{"compound": "L12 Fe3Ni", "system": "-3.6% equibiaxial strain in (111), other strain components zero", "method": "DFT (PBEsol)", "remark": "doubtful", "mean Fermi velocity [10⁵ m/s]": 2.400, "energy relative to the unstrained cell [meV/atom]": 44.63}
{"compound": "orthorhombic HfMoP2", "space_group": "#44", "system": "under uniaxial strain of -2.4% in the [001] direction", "method": "DFT (PBE)", "mean Fermi velocity [10⁵ m/s]": 3.102, "energy relative to the unstrained cell [meV/atom]": 5.773, "uniaxial stress, positive in tension [GPa]": -4.761}
{"compound": "tetragonal LiCuF2", "space_group": "#123", "method": "DFT (PBE)", "mean Fermi velocity [10⁵ m/s]": 2.025}
{"compound": "Ni3Fe", "space_group": "I4/mmm", "method": "DFT (PBEsol)", "remark": "doubtful", "mean Fermi velocity [10⁵ m/s]": 2.404}
{"compound": "Ag", "method": "RPBE", "mean Fermi velocity [10⁵ m/s]": 13.75, "shear modulus (Hill average) [GPa]": 23.58, "Young's modulus (Hill average) [GPa]": 63.88, "elastic constant C11 [GPa]": 90.26, "elastic constant C12 [GPa]": 64.63, "elastic constant C44 [GPa]": 35.44, "lab value": "shear modulus 30.3 GPa (293 K, isotropic aggregate), Young's modulus 80 GPa (fcc), C11 122.2 GPa (fcc, single crystal, 298 K, adiabatic), C12 90 GPa (fcc, single crystal), C44 46.1 GPa"}
{"compound": "hexagonal LaTe", "space_group": "#194", "system": "lattice fixed to that of YTe", "method": "DFT (PBE)", "remark": "doubtful", "mean Fermi velocity [10⁵ m/s]": 3.194}
{"compound": "zinc-blende MnN", "method": "DFT (PBEsol)", "mean Fermi velocity [10⁵ m/s]": 1.374}
{"compound": "hexagonal HfN", "space_group": "#194", "method": "DFT (PBEsol)", "remark": "doubtful", "mean Fermi velocity [10⁵ m/s]": 5.022}
{"compound": "cubic GdIn", "space_group": "#221", "system": "lattice fixed to that of CaIn", "method": "DFT (PBEsol)", "mean Fermi velocity [10⁵ m/s]": 3.566, "largest spin moment on one atom [μB]": 6.844}
{"compound": "L12 Pt3Zn", "method": "TPSS", "remark": "doubtful", "mean Fermi velocity [10⁵ m/s]": 4.041}
{"compound": "L12 Pt3Cd", "method": "LAK", "remark": "doubtful", "mean Fermi velocity [10⁵ m/s]": 4.115}
{"compound": "tetragonal TaCrN2", "space_group": "#123", "method": "r2SCAN meta-GGA", "remark": "doubtful", "mean Fermi velocity [10⁵ m/s]": 6.420}